Computed values

PET-OMat-S (machine-learned potential) predicts that PbHfO2S in P4/mmm (remark: without LO-TO splitting) has an ω_max(Γ) of 465 1/cm.
r²SCAN gives AlScO3 in R3c, #161 a calculated bandgap of 5.23 eV.
In the lab, unstrained NbLaO4 (monoclinic fergusonite, C2/c) shows a band gap of 4.35 eV (powder, UV-vis diffuse reflectance). revTPSS gives NbLaO4 in P-4m2, #115 (fixed LuNbO4 cell) a calculated bandgap of 0.98 eV.
PBEsol gives SnGaFe6 in P-6m2, #187 (AFM stacking of FM (0001) layers) a magnetic moment of 0.05 μ_B/atom.
PBEsol gives SnHgCdS4 in I-4, #82 a volume of 24.6 Å^3/atom.
rVV10 gives ordered MoSe0.5Te1.5 in P3m1, #156 ([0001] axis strained uniaxially by -1%) a volume of 25.0 Å^3/atom.
Experiment gives ZnO (hexagonal, P63mc) a shear modulus of 45 GPa (293 K, polycrystal average from single-crystal data) and a Young's modulus of 122 GPa (polycrystal, 293 K). PBEsol gives ZnO in F-43m, #216 a Hill shear modulus of 39.56 GPa, a VRH-averaged elastic modulus E of 108.8 GPa, a single-crystal elastic constant C11 of 170.6 GPa, a single-crystal elastic constant C12 of 132.5 GPa and a single-crystal elastic constant C44 of 64.16 GPa.
PBE+U predicts that BaCr2O4 in Pmn21 has a highest spin moment of any atom of 2.930 Bohr magnetons.
r²SCAN gives Pt6MoNb in P-6m2, #187 ([0001] axis strained uniaxially by -1%) a DOS within ~0.2 eV of E_F of 0.550 states/eV per atom, an energy difference ΔE with respect to the unstrained lattice of 1.748 meV/atom and an axial stress under uniaxial loading (tensile positive) of -3.429 GPa.
SevenNet-0 (machine-learned potential) predicts that GaPt8Lu2Sb in R3m, #160 (remark: without LO-TO splitting) has an ω_max(Γ) of 250 1/cm.
GFN1-xTB (tight binding) gives ordered WS1.5Se0.5 in P3m1, #156 a volume of 17.4 Å^3/atom.
PBEsol predicts that TiTa6 in R-3 has a DOS within ~0.2 eV of E_F of 1.516 states/eV per atom.
LDA predicts that KBBF (Be2KBO3F2) in R32, #155 (under biaxial strain of -2.25% in the (0001) plane, other dimensions fixed) has an orientationally averaged effective hole mass (harmonic average) of 1.981 mₑ.
PBE+D3(BJ) predicts that Bi2Se3 in Pnma, #62 ((100) plane strained biaxially by -1%) has an energy difference ΔE with respect to the unstrained lattice of 1.405 meV/atom and a mean in-plane stress σ_∥ (positive = tensile) of -0.829 GPa.
optB88-vdW predicts that SnSi3CGe3 in Pm, #6 ((001) plane strained biaxially by +1%) has a DOS within ~0.2 eV of E_F of 0.134 states/eV per atom.
In experiments on unstrained GaInS3 (P61), the band gap is 2.73 eV (imaging spectroscopic ellipsometry). HSE06@PBE gives GaInS3 in R32, #155 ((0001) plane strained biaxially by -0.8%) a calculated bandgap of 1.40 eV.
LDA predicts that In5N4As in R3m has a volumetric mass density of 6.846 g cm⁻³, an avg. NN distance r_NN of 2.183 Å, a unit-cell parameter a of 3.595 Å, a unit cell dimension c of 45.83 Å and a mean bond length between the N site and its 4 nearest neighbours of 2.168 Å.
HSE06@PBE gives Mg3GeO4 in Cm, #8 (at p = 9 GPa) a calculated lowest direct band-gap energy E_dir of 3.994 eV.
In experiments on PtSi (Pnma), a = 5.595, b = 3.603, c = 5.932 Å (diffraction, on the paper's own axes) and the density is 12.394 g/cm³ (MnP type, X-ray density). PBEsol predicts that orthorhombic PtSi in Pnma has a unit-cell parameter a of 5.585 Å, a b lattice parameter of 3.607 Å, a unit cell dimension c of 5.913 Å, a volumetric mass density of 12.44 g cm⁻³, an avg. NN distance r_NN of 2.421 Å and a shortest Si nearest-neighbour distance of 2.421 Å.
PBEsol predicts that tetragonal RuNb has a DOS within ~0.2 eV of E_F of 1.189 states/eV per atom and an average Fermi velocity of 4.547 10⁵ m/s.
PBE predicts that MoCaSr2O6 in Fm-3m, #225 (at p = 4.5 GPa) has a unit-cell parameter a of 8.226 Å, a volumetric mass density of 4.860 g cm⁻³ and an avg. NN distance r_NN of 2.139 Å.
PBEsol gives ordered Al0.75In0.25P in P-43m, #215 ([001] axis strained uniaxially by -1%) (remark: without LO-TO splitting) an ω_max(Γ) of 426 1/cm.
SevenNet-0 (machine-learned potential) predicts that CoMnAs4 in P2/m, #10 (under biaxial strain of +2% in the (001) plane, other dimensions fixed) has an energy difference ΔE with respect to the unstrained lattice of 11.34 meV/atom and a mean in-plane stress σ_∥ (positive = tensile) of 5.433 GPa.
HSE06 gives ordered Zn0.25Cd0.75Te in P-43m, #215 a calculated bandgap of 1.52 eV.